## La3Ni2IrZn3 (space group P-6)
PET-OMat-S (machine-learned potential) results
mean atomic volume: 20.5 A^3/atom

## RhPd5Au3 (space group Imm2)
GGA-PBEsol results
calculated energy gap: 0.00 eV

## Ge3PO4F3 (space group P1)
HSE results
calculated largest Eg near the Fermi energy: 5.398 eV
calculated energy separation between the highest filled and lowest empty states: 5.398 eV

## La2AsTe (space group R-3m)
r²SCAN results
lattice constant a: 4.447 Å
unit-cell parameter c: 22.39 Å

## Hf4Nb2Al3C3 (space group C2/c), neutral C self-interstitial, cell size N_atoms = 24
r²SCAN results
remark: doubtful: the cell, or its vacuum, may be too small for this result
maximum host-atom displacement Δr_max: 1.463 Å

## LaScTl2Se4 (space group P2/m), neutral Se vacancy (next to 1 La, 2 Sc and 3 Tl), cell size N_atoms = 32
HSE results
calculated largest Eg near the Fermi energy: 1.137 eV
calculated energy separation between the highest filled and lowest empty states: 0.580 eV

## InSbSSe2 (space group P3m1)
PET-OMat-S+D3(BJ) (machine-learned potential) results
Voigt–Reuss–Hill shear modulus: 15.16 GPa
modulus of elasticity (Hill average): 40.27 GPa
C11: 78.38 GPa
C12: 36.03 GPa
C13: 21.65 GPa
C33: 50.22 GPa

## double perovskite Ca2AlTaO6 (010), 8.1 Å thick
HSE results
calculated direct gap Eg,dir: 4.741 eV

## La3Pt3Bi4 (space group I-43d)
GGA-PBEsol results
DOS near EF (about ±0.4 eV): 0.791 states/eV per atom

## In3Al2P5 (space group Cm), neutral Al vacancy (site 1 of 2), 30-atom cell
LDA results
calculated largest Eg near the Fermi energy: 0.482 eV
calculated energy separation between the highest filled and lowest empty states: 0.000 eV
observed: In3Al2P5 (alloy, P63mc): band gap 2.23 eV (nanostructure, 300 K, photoluminescence)

## PbSnSSe (space group Cm)
r²SCAN results
mean atomic volume: 27.5 A^3/atom

## La2RuSi (space group R3m), (11-20) surface, 4.2 Å film
r2SCAN+SOC results
DOS near EF (about ±0.2 eV): 1.190 states/eV per atom

## rhombohedral HoOF (10-11), 6.4 Å thick
HSE results
magnetic moment: 1.33 Bohr magnetons per atom

## RuIr (001) (space group Pmma), 4.7 Å thick
HISS results
calculated energy gap: 0.00 eV

## NaICl2 (10-10) (space group P63/mmc), 15.2 Å thick
HSE results
IP: 6.82 eV

## Sc2GeSe (space group R-3m), neutral B interstitial, cell size N_atoms = 28
r²SCAN results
DOS near EF (about ±0.4 eV): 0.235 states/eV per atom